DFT results

| compound | space group | case | method | remark | result | measured |
|---|---|---|---|---|---|---|
| Co3Cu3Sn2 | Pmmm | -2% uniaxial strain along [010] | PBEsol | - | cell parameter a 3.783 Å; lattice parameter b 3.705 Å; unit-cell parameter c 7.306 Å; ρ_calc 9.807 g/cm3; mean nearest-neighbour distance 2.598 Å; shortest bond length from Sn to its first coordination sphere 2.603 Å | - |
| CrCo5 | P4/mmm | - | mBEEF | - | calculated electronic band gap 0.0 eV | - |
| Pb5Se7 | C2/m, no. 12 | - | PBEsol | - | V/N 28 Å³/atom | - |
| Ni3O4 | Cmmm, no. 65 | biaxially strained by +1.5% in the (001) plane | r2SCAN | - | V/N 10 Å³/atom | - |
| SrMgSn2O6 | R3 | - | MS1 | - | calculated minimum vertical band gap 3.035 eV | - |
| Pd | Im-3m | - | PBEsol+DMFT | - | highest long-lived on-site d-electron moment in the paramagnetic (PM) phase 0.089 μ_B; largest instantaneous d-shell magnetic moment 0.727 μ_B; quasiparticle mass enhancement factor m*/m_b 1.209 | - |
| MnAl2GeO6 | R3 | - | HISS | - | calculated electronic band gap 5.4 eV | - |
| LuOBr | Pmmn, no. 59 | - | rev-vdW-DF2 | - | hole conductivity effective mass (directional harmonic mean) 1.651 mₑ | - |
| Na2BaBe2F8 | R-3m, no. 166 | - | PET-MAD-S 1.6 (machine-learned potential) | - | elastic stiffness constant C44 11.28 GPa; isotropic Poisson ratio (VRH) 0.351; speed of sound (longitudinal, polycrystalline) 4.457 km/s; transverse wave speed c_T in a polycrystalline solid 2.134 km/s; Debye temperature derived from elastic moduli 310.1 K | - |
| Ga5AlN3As3 | P3m1, no. 156 | - | PBEsol+D3 | - | calculated electronic band gap 0.0 eV | - |
| GeSnC | I41md, no. 109 | - | r2SCAN | - | ρ_calc 6.091 g/cm3; mean nearest-neighbour distance 2.134 Å; cell parameter a 3.654 Å; unit-cell parameter c 16.61 Å; average nearest-neighbor distance at the 2-coordinate Sn site 2.224 Å | - |
| Pb2CdSnTe4 | R3m, no. 160 | - | HSE06 | - | calculated electronic band gap 0.6 eV | - |
| Sr2RuAlO6 | Fm-3m, no. 225 | - | BEEF-vdW | not the ground state | magnetic moment per atom 0.3 μ_B/atom | - |
| Co4PtPd3 | R3m, no. 160 | - | MACE-MPA-0 (machine-learned potential) | - | V/N 13 Å³/atom | - |
| CdAuF5 | P-1, no. 2 | biaxially strained by -2.25% in the (001) plane | CAM-B3LYP | - | calculated electronic band gap 7.5 eV | - |
| Zr2VS4Se2 | P3m1, no. 156 | at a pressure of 6 GPa | r2SCAN+D3(BJ) | - | V/N 20 Å³/atom | - |
| HfPd2 | I4/mmm | - | r2SCAN | - | elastic stiffness constant C13 131.4 GPa; elastic stiffness constant C33 259.1 GPa; elastic stiffness constant C44 65.79 GPa; isotropic Poisson ratio (VRH) 0.373 | - |
| ThCr2Si2-type SmCo2P2 | - | -0.8% uniaxial deformation along [001] | SevenNet-0 (machine-learned potential) | - | strain energy 0.250 meV/atom; uniaxial stress σ (positive in tension) -0.715 GPa | - |
| InGaMgO4 | R3m, no. 160 | biaxially strained by +1.6% in the (0001) plane | PBEsol0 | - | calculated minimum vertical band gap 4.333 eV | - |
| orthorhombic SiSe2 | - | biaxially strained by -3% in the (001) plane | LDA | - | lowest optical-branch frequency at the BZ center (negative for an imaginary mode) 61.99 1/cm | - |
| Hg3Zn5S5Se3 | P3m1 | -0.5% biaxial strain in the (0001) plane | r2SCAN | - | ε_zz (z normal to the (0001) plane) 0.355 % | - |
| MgGeO3 ilmenite | - | +1% uniaxial deformation along [0001] | r2SCAN | - | V/N 10 Å³/atom | unstrained MgGeO3 (R-3): volume 9.67 Å³/atom (diffraction) |
| MoPd4 | I4/mmm, no. 139 | - | r2SCAN | - | calculated electronic band gap 0.0 eV | - |
| Zr6AgSn | Pm-3 | - | OFR2 | - | N(E) within ~0.2 eV of E_F 0.671 states/eV per atom | - |